Computed values

- InGaSe2 (C2/m): PBE+D3(BJ) ΔE_f -0.47 eV atom⁻¹
- HfTiSi4 (Amm2): PET-OMAD-S (machine-learned potential) ΔE_f -0.66 eV atom⁻¹
- monoclinic NiMnCl₂Br₂ (C2/m): DFT-LDA (remark: doubtful: it includes the strain energy of another functional's geometry) ΔE_f -0.84 eV atom⁻¹
- rhombohedral FeCl₂ (R3̄m), two-dimensional crystal, 1 ML: MACE-MPA-0 (machine-learned potential) (remark: doubtful: it includes the strain energy of another functional's geometry) ΔE_f -0.82 eV atom⁻¹
- hexagonal MgCsBr₃ (P6₃/mmc): GGA-PBEsol ΔE_f -1.81 eV atom⁻¹
- monoclinic PtSnZr₂S₈ (C2/m): optB88-vdW (remark: doubtful: it includes the strain energy of another functional's geometry) ΔE_f -1.07 eV atom⁻¹
- monoclinic Cd₂MgO₃ (Cm): GGA-PBEsol ΔE_f -1.58 eV atom⁻¹
- rhombohedral Sc₂O₃ (R3̄c): GGA-PBE ΔE_f -3.52 eV atom⁻¹ [expt.: Sc2O3 (C-type, Ia-3): formation enthalpy -1906 kJ/mol]
- monoclinic Al₃Ga₃N₄P₂ (Cm): GGA-PBEsol ΔE_f -0.66 eV atom⁻¹
- monoclinic Zr₈SiCN₆ (C2/m): PET-MAD-S 1.6 (machine-learned potential) ΔE_f -1.50 eV atom⁻¹
- Hf3Rh3SiGe2 (P-6): MACE-MPA-0 (machine-learned potential) ΔE_f -0.94 eV atom⁻¹
- Sn₂Ta₂Se₇S, two-dimensional crystal: GGA-PBEsol ΔE_f -0.55 eV atom⁻¹
- InAl2GaO6 (R3): MACE-MPA-0 (machine-learned potential) ΔE_f -2.47 eV atom⁻¹
- hexagonal MoHfN₂ (P6̄m2): PET-OMat-S (machine-learned potential) ΔE_f -1.04 eV atom⁻¹
- HfTiO4 (C2/m): GGA-PBE (remark: doubtful: it includes the strain energy of another functional's geometry) ΔE_f -3.20 eV atom⁻¹ [expt.: HfTiO4 (orthorhombic alpha-PbO2 type, disordered, Pbcn): formation enthalpy -2034 kJ/mol (powder, 298 K, oxide-melt solution calorimetry with tabulated oxide enthalpies)]
- orthorhombic AlGa₄Sb₃As₂ (Imm2): optB88-vdW ΔE_f -0.25 eV atom⁻¹
- monoclinic CdZn₃LaNaP₄ (Pm): PET-MAD-S 1.6 (machine-learned potential) ΔE_f -0.70 eV atom⁻¹
- monoclinic Al₃Ga₄InSb₄As₄ (Pm): GGA-PBEsol ΔE_f -0.19 eV atom⁻¹
- rhombohedral PbSiAs₂ (R3m), two-dimensional crystal, 1 ML: PBE+D3(BJ) ΔE_f 0.21 eV atom⁻¹
- tetragonal Ni₂Ta (I4/mmm): GGA-PBEsol (remark: doubtful: it includes the strain energy of another functional's geometry) ΔE_f -0.34 eV atom⁻¹
- monoclinic SnMgO₂ (P2₁/m): PW91 (remark: doubtful: it includes the strain energy of another functional's geometry) ΔE_f -1.85 eV atom⁻¹
- monoclinic SnTaSe₄ (P2/m), two-dimensional crystal, 1 ML: PBE+D3(BJ) ΔE_f -0.43 eV atom⁻¹
- tetragonal MoN (I4/mmm): GGA-PBEsol (remark: doubtful: it includes the strain energy of another functional's geometry) ΔE_f -0.27 eV atom⁻¹ [expt.: MoN (phase not stated): formation enthalpy -17 kcal/mol]
- tetragonal AlPt (P4/mmm): GGA-PBEsol ΔE_f -0.94 eV atom⁻¹ [expt.: AlPt (P213): formation enthalpy -47.95 kcal/mol (298 K)]